Simulation summary

1. C3 S8 in P-1: r2SCAN+rVV10 average volume per atom 20.3 Å3/atom; vs lab value: volume = 20.98 Å³/atom (diffraction)